Computed values

| compound | space group | system | method | remark | result | experiment |
|---|---|---|---|---|---|---|
| La2FeAlO6 | P4/mmm | at 4 GPa | DFT-PBEsol | - | volume per atom 10.7 A^3/atom | - |
| kochkarite (PbBi4Te7) | P-3m1 | +1.5% biaxial strain in the (0001) plane | PBE+D3(BJ) | - | out-of-plane strain normal to (0001) -1.637 % | - |
| monoclinic ZrSi5C5Sn | Cm | - | DFT-PBEsol | - | ΔH_f 0.12 eV atom⁻¹ | - |
| orthorhombic ZnAg3 | Cmmm | - | DFT-r2SCAN | - | ⟨v_F⟩ 11.02 10⁵ m/s | - |
| trigonal MoSSe | P3m1 | - | HSE03 | - | theoretical direct band gap 1.050 eV | - |
| rhombohedral MgZnO2 | R-3m | biaxially strained by +1.2% in the (0001) plane | optB88-vdW | - | volume per atom 10.0 A^3/atom | - |
| orthorhombic RhIrO4 | Cmmm | +1.6% [001] uniaxial strain, lateral dimensions fixed | DFT-PBEsol | - | near-Fermi-level density of states (DOS, window half-width ≈ 0.2 eV) 0.518 states/eV per atom; axial stress under uniaxial loading (tensile positive) 9.480 GPa | - |
| rhombohedral Ge3Sn3N8 | R-3m | biaxially strained by -2% in the (11-20) plane | DFT-PBEsol | - | length of lattice vector a 6.048 angstrom; unit-cell parameter c 14.66 angstrom; calculated density 7.246 g/cc; ⟨d_NN⟩ 1.953 angstrom; shortest N–neighbor distance in the first coordination shell 1.849 angstrom; maximum distance from N to its first-shell neighbors 2.147 angstrom | - |
| monoclinic YScSi2O7 | C2 | biaxially strained by +3% in the (010) plane | GW (G₀W₀@PBEsol) | - | theoretical band-gap energy 6.99 eV | - |
| rock salt zinc(II) oxide | - | - | rigid-ion Morse (force field) | without LO-TO splitting | highest optical phonon frequency at Γ 332 cm⁻¹ | ZnO (P63mc): highest zone-centre phonon 551.7 cm⁻¹ (single crystal, 10 K, inelastic neutron scattering) |
| trigonal MoWSSe3 | P3m1 | +1.5% strain applied along the [0001] axis | DFT (LDA) | doubtful | average electron effective mass 0.58 m₀ | - |
| monoclinic HfVO4 | P2_1 | ferromagnetic order | PBE+U | - | magnetic moment 0.17 μ_B/atom | - |
| W2S3Se | - | atomically thin sheet, ε_biax = -1% in plane | DFT-PBE | doubtful | average electron effective mass 0.49 m₀ | - |
| cubic LuYOsAg | F-43m | - | DFT-PBE | - | ΔH_f -0.30 eV atom⁻¹ | - |
| hexagonal TiMoS4 | P-6m2 | - | DFT-PBE | doubtful | near-Fermi-level density of states (DOS, window half-width ≈ 0.2 eV) 0.187 states/eV per atom | - |
| tetragonal Li4NbO4 | I4/m | - | DFT-PBE | - | volume per atom 11.0 A^3/atom | - |
| B2 FeCo | Pm-3m | - | DFT-PBE | - | near-Fermi-level density of states (DOS, window half-width ≈ 0.2 eV) 0.721 states/eV per atom; ⟨v_F⟩ 3.846 10⁵ m/s; degree of spin polarisation around E_F -57.53 %; largest local spin magnetic moment μ_spin 2.780 Bohr magnetons | ordered moment 3 μB (CuZn type, for Fe, ordered state) |
| Sr2HfTiO6 | Amm2 | - | DFT (LDA) | - | hole eff. mass (directional harmonic avg.) 1.338 m₀ | - |
| rhombohedral Ag2HCl | R-3m | - | SevenNet-l3i5 (machine-learned potential) | without LO-TO splitting | highest optical phonon frequency at Γ 182 cm⁻¹ | - |
| tetragonal In4GaNAs4 | I-4m2 | - | DFT-PBE | - | ΔH_f -0.10 eV atom⁻¹ | - |
| hexagonal HgLi5 | P-6m2 | - | DFT-PBEsol | - | volume per atom 20.1 A^3/atom | - |
| GeZrO4 | P-4m2 | - | DFT-r2SCAN | doubtful | hole eff. mass (directional harmonic avg.) 1.577 m₀ | - |
| monoclinic Mo4S3Te5 | Cm | - | r²SCAN+rVV10 | - | ΔH_f -0.56 eV atom⁻¹ | - |
| ZnCdHfGeO6 | R3 | +2.25% biaxial strain in the (0001) plane, other dimensions held | DFT-PBE | - | E_strain 15.81 meV atom⁻¹; ⟨σ_∥⟩ (tension positive) 9.587 GPa | - |
| monoclinic lithium manganese dioxide (LiMnO2) | P2/c | - | TPSS | - | largest local spin magnetic moment μ_spin 3.121 Bohr magnetons | LiMnO2 (Pmmn): ordered moment 3.69 μB (for Mn, 11 K, neutron powder diffraction) |
| HfPtS2Se2 | - | sheet | DFT-PBEsol | doubtful | conduction band minimum below the vacuum level 4.76 eV | - |
| hexagonal InGaSe3 | P6_3/mmc | - | PET-OMAD-S (machine-learned potential) | - | C44 27.77 GPa; Hill-averaged Poisson ratio 0.379; speed of sound (longitudinal, polycrystalline) 3.813 km/s; v_t (polycrystal) 1.683 km/s; Debye temperature derived from elastic moduli 194.5 K | - |
| monoclinic Al6P3As2Sb | Cm | - | MACE-MPA-0+D3(BJ) (machine-learned potential) | - | ΔH_f -0.42 eV atom⁻¹ | - |
| rhombohedral silver indium ditelluride (AgInTe2) | R3m | biaxially strained by -1.6% in the (11-20) plane | AM05 | - | volume per atom 26.9 A^3/atom | unstrained AgInTe2 (I-42d): volume 33.02 Å³/atom (diffraction) |
| tetragonal Gd2NiGa10 | I4/mmm | - | PBE+U | - | length of lattice vector a 4.319 angstrom; unit-cell parameter c 26.36 angstrom | - |
| cubic Li2PdAu | Fm-3m | - | DFT-r2SCAN | - | theoretical band-gap energy 0.00 eV | - |
| cubic manganese metal (Mn) | Im-3m | - | DFT-PBE | - | near-Fermi-level density of states (DOS, window half-width ≈ 0.2 eV) 2.169 states/eV per atom; ⟨v_F⟩ 3.131 10⁵ m/s; G_Hill 61.42 GPa; VRH-averaged elastic modulus E 171.7 GPa; C11 306.5 GPa; C12 266.3 GPa | Mn (complex cubic, I-43m): Young's modulus 191 GPa (polycrystal); Mn (α, cubic, I-43m): shear modulus 78 GPa |